Computed values

compound & space group & system & experiment & theory & volume [Å^3/atom] \\
\hline
Re$_3$N & P$\bar{6}$m2, No. 187 & - & - & HISS & 12 \\
HgTe & F-43m & at 4 GPa & HgTe (F-43m) at ambient pressure: volume 33.70 Å³/atom (diffraction) & r2SCAN-L & 33 \\
YAlO$_2$S & P4mm, No. 99 & - & - & LAK & 15 \\
Rb$_2$PdC$_2$ & P$\bar{3}$m1, No. 164 & - & volume 26.30 Å³/atom (diffraction) & PET-MAD-S 1.6+D3(BJ) (machine-learned potential) & 26 \\
HgBeZnTe$_3$ & P3m1, No. 156 & - & - & LDA & 27 \\
MgNi$_2$AsP & Fmm2, No. 42 & - & - & LDA & 14 \\
Zr$_3$Au$_3$Cu$_2$ & P$\bar{6}$2m, No. 189 & - & - & r²SCAN & 18 \\
PbSn$_2$ZnSe$_3$S & Cm, No. 8 & - & - & PBEsol0+SOC & 27 \\
CdAsS2Br & C2/m & - & - & LDA & 22 \\
D023 Pd$_3$In & - & +1% isotropic strain within the (100) plane & - & HSE06 & 16 \\
CaCrF$_6$ & R$\bar{3}$m, No. 166 & - & CaCrF6 (R-3): volume 14.54 Å³/atom (diffraction) & PBEsol & 12 \\
sodium tetrafluoroaurate(III) & C2/m, No. 12 & - & NaAuF4 (I4/mcm): volume 13.90 Å³/atom (diffraction) & SevenNet-l3i5 (machine-learned potential) & 16 \\
tetragonal TaNbCu3Al3 & P4mm & - & - & HSE06 & 15 \\
Cs4Br3I & Cmmm & - & - & r²SCAN & 51 \\
ZnCd$_2$S$_2$Te & Cm, No. 8 & - & - & PBEsol & 25 \\
VNiSi & P6$_3$/mmc, No. 194 & - & - & PBEsol & 12 \\